{"compound": "Cd₃ZnS₂Se₂(010) surface", "space_group": "Cm, no. 8", "system": "4.1 Å thin film", "method": "PET-OMAD-S (machine-learned potential)", "surface energy σ [J m-2]": 0.31}
{"compound": "Pb₃SeTe₂(101̄0) surface", "space_group": "P3̄m1, no. 164", "system": "7.9 Å thin film", "method": "PBE", "theoretical minimum vertical band gap [eV]": 0.689}
{"compound": "InSe", "system": "sheet", "method": "LDA", "IP [eV]": 6.15}
{"compound": "tuite (Ca₃P₂O₈)", "method": "PBE", "mean atomic volume [Å3/atom]": 11.8, "lab value": "volume 11.42 Å³/atom (diffraction)"}
{"compound": "ZnGeAsP", "space_group": "I212121", "method": "r²SCAN", "mean atomic volume [Å3/atom]": 21.2}
{"compound": "GeSb₂Se₂Te₂", "space_group": "R3m, no. 160", "system": "atomically thin sheet, 1L", "method": "rVV10", "remark": "doubtful", "electron affinity [eV]": 5.49}
{"compound": "alpha-quartz GeO₂(0001) surface", "system": "9.5 Å thin film", "method": "LDA", "remark": "doubtful: it includes the strain energy of another functional's geometry", "surface energy σ [J m-2]": 0.72}
{"compound": "Te", "space_group": "P3121", "system": "(0001) surface, 10.0 Å film", "method": "r²SCAN", "vacuum work function [eV]": 4.65, "lab value": "Te (hexagonal, P3121): work function 4.95 eV"}
{"compound": "KYF₂I₂", "space_group": "R3m, no. 160", "system": "atomically thin sheet, 1L", "method": "HSE06", "theoretical band gap [eV]": 0.00}
{"compound": "rubidium palladium carbide (Rb₂PdC₂)", "space_group": "P3̄m1, no. 164", "method": "GLLB-SC", "theoretical band gap [eV]": 3.52, "lab value": "optical gap 2.77 eV (at the absorption edge's inflection point, at an unstated temperature, by diffuse reflectance, on a powder)"}
{"compound": "Si3Ge3N8", "space_group": "Pm", "method": "HSE06@PBE", "theoretical largest energy gap near the Fermi level [eV]": 4.855, "theoretical gap between the highest occupied and lowest unoccupied levels [eV]": 4.855}
{"compound": "Hf3S5Se", "space_group": "R3", "system": "sheet, 3 layers", "method": "HSE06@PBE", "theoretical minimum vertical band gap [eV]": 2.483, "lab value": "bulk Hf3S5Se (alloy, P-3m1): band gap 1.73 eV (300 K, optical absorption edge)"}
{"compound": "CoFe intermetallic", "system": "(001) surface slab, thickness ≈ 8 Å, indexed as {110} in the underlying cubic cell, Mn substituted for the outermost Fe", "method": "PBEsol", "spin polarization near the Fermi level [%]": -13.06, "largest atomic spin magnetic moment [μ_B]": 2.491}
{"compound": "Ag", "space_group": "Fm-3m", "system": "(111) surface, 9.6 Å film", "method": "PBE", "surface energy σ [J m-2]": 0.76, "lab value": "Ag (Fm-3m): mean surface energy 1.14 J/m² (crystal-vapour)"}
{"compound": "HfZrTiSiO₈", "space_group": "I4̄m2, no. 119", "method": "PBE", "harmonic mean of the directional hole effective masses [m0]": 4.553, "VRH shear modulus G [GPa]": 73.67, "polycrystalline Young's modulus (Hill) [GPa]": 196.8, "C11 [GPa]": 347.0, "C12 [GPa]": 84.76, "C13 [GPa]": 136.4}
{"compound": "RuCoNi intermetallic", "space_group": "P3m1, no. 156", "method": "PBEsol", "electronic density of states near the Fermi level (within about 0.4 eV) [states/eV per atom]": 1.493, "spin polarization near the Fermi level [%]": -18.41, "largest atomic spin magnetic moment [μ_B]": 1.486}